First-principles data

With DFT-r2SCAN, we obtain for Br1 C3 Sr1 (space group P2₁/m) a density of 4.29 g/cm³, an energy above competing phases of 17 meV/atom, a cohesive energy of 5.96 eV/atom and a states at Fermi level of 0.11 per eV per atom. With DFT-r2SCAN, we obtain for ordered Ga₀.₂Al₀.₈ (space group P3̄m1) a net moment of 0.0 μB per atom. Calculations on Ni7 O10 (space group P2/m) with r²SCAN+U yield a net moment of 0.0 μB per atom. Calculations on calcium gallate (space group P2₁/m) (temperature: 300, carriers: electrons, doping: 19) with AMSET in r²SCAN with spin-orbit coupling yield a mobility of electrons at 300 K by AMSET of 134 cm²/(V s), a Seebeck coefficient with 10¹⁹ electrons per cm³ at 300 K by AMSET of -141 μV/K and a peak power factor with electrons at 300 K by AMSET of 3.4 μW/(cm K²). Calculations on I4 Li4 Mg3 Te3 (space group R3) (temperature: 300) with Boltzmann equation in PET-MAD, on a structure that the potential relaxed and DFT didn't yield a share of the lattice thermal conductivity that is tunnelling between modes at 300 K by the Boltzmann equation in a learned potential of 5.88 %, a share of the heat-carrying phonons' scattering that is by four-phonon collisions at 300 K by the Boltzmann equation in a learned potential of 18.1 %, a free path beyond which half of the heat is carried at 300 K by the Boltzmann equation in a learned potential of 50.4 nm, a lattice thermal conductivity along a at 300 K by the Boltzmann equation in a learned potential of 2.06 W/(m K), a lattice thermal conductivity along b at 300 K by the Boltzmann equation in a learned potential of 2.06 W/(m K) and a lattice thermal conductivity along c at 300 K by the Boltzmann equation in a learned potential of 2.17 W/(m K). With r²SCAN+rVV10, we obtain for YTh2Sn2S3 (space group I4/mmm) a shear modulus of 56 GPa and a Young's modulus of 139 GPa. With DFT-PBEsol, we obtain for Sc1 Te3 (space group Cmcm) a density of 6.50 g/cm³, an energy above competing phases of 32 meV/atom and a states at Fermi level of 0.31 per eV per atom. Calculations on As2 Cu1 Ga3 Te2 (space group P4̄m2) with phonons at Γ and the response to a field (r²SCAN+rVV10) yield a static permittivity, as AMSET was given it of 14.0 and a polar phonon's effective energy of 30 meV. With r²SCAN+rVV10, we obtain for Ba1 Ge2 P2 (space group P4₂mc) a volume of 25 Å³ per atom. As measured, it has a volume of 24.66 Å³/atom (diffraction). Calculations on Be1 Hg1 Te2 (space group I4̄2d) with DD-r²SCANH with spin-orbit coupling yield a computed band gap of 1.7 eV. With r²SCAN with the gap of HSE06, with independent particles, we obtain for palladium(II) oxychloride (space group I4₁/amd) a film's extinction coefficient k at 193 nm of 1.11 and a film's refractive index n at 193 nm of 2.31. Calculations on Al4 Zn1 (space group R3̄m) with DFT-r2SCAN yield a shear modulus of 37 GPa and a Young's modulus of 97 GPa. Calculations on Au2 Cu1 Ta1 Te4 (space group P4̄2m) (temperature: 600, bands: hse06, carriers: electrons, doping: 19) with phonons at Γ and the response to a field (r²SCAN) yield a static permittivity, as AMSET was given it of 9.7 and a polar phonon's effective energy of 11 meV. With r²SCAN, from the Fermi surface, we obtain for Ag2 Li1 Sb1 (space group Fm3̄m) a mean plasma frequency of 2.94 eV. With r²SCAN+rVV10, we obtain for Rb16 Se25 Th8 (space group P1) a shear modulus of 14 GPa and a Young's modulus of 37 GPa. Calculations on Mg2 N1 (space group R3̄m) with optB86b-vdW yield an energy of formation of -0.6 eV per atom.